With PET-OMAD-S (machine-learned potential), we obtain for Al2AsSb (space group P3m1) a polycrystalline shear modulus in the Voigt-Reuss-Hill approximation of 29.39 GPa, a Young's modulus E in the Hill approximation of 75.25 GPa, a C11 of 97.01 GPa, a C12 of 40.05 GPa, a C13 of 31.17 GPa and a C33 of 115.1 GPa.
Calculations on Nb₂AlN (space group No. 166) with HSE06 hybrid DFT yield a lowest Γ-point phonon frequency excluding acoustic modes (imaginary reported as negative) of 123.2 cm^-1.
Calculations on Mg₅TiSn₂ (space group No. 21) (same cell size and shape as Mg₅TiAl₂) with PBEsol+DMFT yield a maximum long-time d-shell magnetic moment in the paramagnetic phase of 0.911 μ_B, a largest instantaneous d-shell magnetic moment of 1.966 μ_B and a quasiparticle mass renormalization of 1.538.
Calculations on TiW₂ (space group No. 139) with r2SCAN+rVV10 yield a cell volume per atom of 15.8 Å3/atom.
Calculations on Sr₂Sc₂O₅ (space group No. 12) (under 5 GPa pressure) with G0W0+BSE yield a 589 nm refractive index with excitonic contributions included of 2.065.
With GW (G₀W₀@PBE), we obtain for Rb2Li2HfSe4 (space group C222) a calculated energy band gap of 4.02 eV.
With r2SCAN meta-GGA, we obtain for SrThBr6 (space group R-3) a calculated direct gap E_g,dir of 4.398 eV.
With HSE06 hybrid DFT, we obtain for YPtP₂ (space group No. 119) an E_f of -1.23 eV/atom.
With vdW-DF-C09, we obtain for Zr₂In (space group No. 194) (remark: without LO-TO splitting) a highest phonon wavenumber at q = 0 (without LO–TO splitting) of 207 cm^-1.
With PBE0, we obtain for GaAsO₄ (space group No. 20) (same cell size and shape as GaPO₄) a calculated energy band gap of 6.27 eV.
Calculations on TaTi₃CN₃ (space group No. 99) with HSE06 hybrid DFT yield a density of states within about 0.2 eV of the Fermi energy of 0.329 states/eV per atom.
With DFT (PBEsol), we obtain for inverse perovskite Ca₃SnO (-0.75% (111) biaxial strain) a lowest Γ-point phonon frequency excluding acoustic modes (imaginary reported as negative) of 115.3 cm^-1.
With PET-MAD-S 1.6 (machine-learned potential), we obtain for Cd₅SSeTe₃ (space group No. 160) (same cell size and shape as Hg₅SSeTe₃) (remark: without LO-TO splitting) a highest phonon wavenumber at q = 0 (without LO–TO splitting) of 259 cm^-1.
Calculations on K2PdS2 (space group Cmc21) with r2SCAN meta-GGA (remark: without LO-TO splitting) yield a highest phonon wavenumber at q = 0 (without LO–TO splitting) of 324 cm^-1.
With r2SCAN meta-GGA, we obtain for MgCd3S3Se (space group P3m1) (at 1 GPa) a cell volume per atom of 25.1 Å3/atom.
Calculations on BaAl₂PtSi (space group No. 107) with r2SCAN meta-GGA yield an E_f of -0.75 eV/atom.
Calculations on Si₅C (space group No. 156) with MEAM (force field) yield a cell volume per atom of 16.9 Å3/atom.
With SevenNet-l3i5 (machine-learned potential), we obtain for Sr₂NiCuP₂ (space group No. 187) a C44 of 30.19 GPa, a VRH Poisson's ratio of 0.286, a polycrystalline longitudinal sound velocity of 4.886 km s⁻¹, a transverse elastic wave velocity in the polycrystal of 2.675 km s⁻¹ and a θ_D from elastic constants of 324.3 K.
With BEEF-vdW, we obtain for NaAlSe₂ (space group No. 166) a CBM effective mass of 0.37 m_e.
Calculations on AlP (space group No. 136) (+3% (100) biaxial strain) with GW (G₀W₀@PBE) yield a calculated direct gap E_g,dir of 2.158 eV. In the lab, unstrained AlP (F-43m) shows a smallest direct gap of 3.6 eV (298 K).
With HSEsol, we obtain for SrPt₂In₂ (space group No. 139) a cell volume per atom of 22.5 Å3/atom.
With DFT-LDA, we obtain for Ba2SrCaS4 (space group Cmmm) an E_f of -2.40 eV/atom.
Calculations on SrMgSF₂ (space group No. 99) with AM05 yield an E_f of -2.84 eV/atom.
With DFT (PBEsol), we obtain for MgCd₂SnO₄ (space group No. 160) a density of states within about 0.2 eV of the Fermi energy of 0.117 states/eV per atom.
With r2SCAN meta-GGA, we obtain for Cu3Ti-type Cu₃Sn (-2.4% (010) biaxial strain) a length of lattice vector a of 4.178 Å, a lattice constant b of 5.647 Å, a length of lattice vector c of 4.674 Å, a density of 9.318 g/cm^3, an average nearest-neighbour interatomic distance of 2.594 Å and a shortest Sn nearest-neighbour distance of 2.671 Å. In the lab, Cu3Sn (Pmmn) shows a = 4.32, b = 5.49, c = 4.74 Å (diffraction, on the paper's own axes). In the lab, unstrained Cu3Sn (orthorhombic Cu3Ti type, Pmmn) shows a density of 8.9 g/cm³.
With mBJ, we obtain for HfGeO₄ (space group No. 88) a calculated direct gap E_g,dir of 6.379 eV.
With BEEF-vdW, we obtain for LaLiSTe (space group No. 166) (+1.5% (101̄0) biaxial strain) (remark: without LO-TO splitting) a highest phonon wavenumber at q = 0 (without LO–TO splitting) of 377 cm^-1.
With DFT-LDA, we obtain for LaBiAl₂O₆ (space group No. 44) an E_f of -2.97 eV/atom.
Calculations on Ni₂CuSn (space group No. 194) with DFT (PBEsol) yield a calculated energy band gap of 0.00 eV.
Calculations on Ru₂AgCu₃ (space group No. 38) (under 3 GPa pressure) with r2SCAN meta-GGA (remark: without LO-TO splitting) yield a highest phonon wavenumber at q = 0 (without LO–TO splitting) of 239 cm^-1.
Calculations on YVS₄ (space group No. 2) with rVV10 (remark: without LO-TO splitting) yield a highest phonon wavenumber at q = 0 (without LO–TO splitting) of 508 cm^-1.
Calculations on Zr₂PdAl₂ (space group No. 127) with EAM (force field) yield a lowest Γ-point phonon frequency excluding acoustic modes (imaginary reported as negative) of -37.31 cm^-1.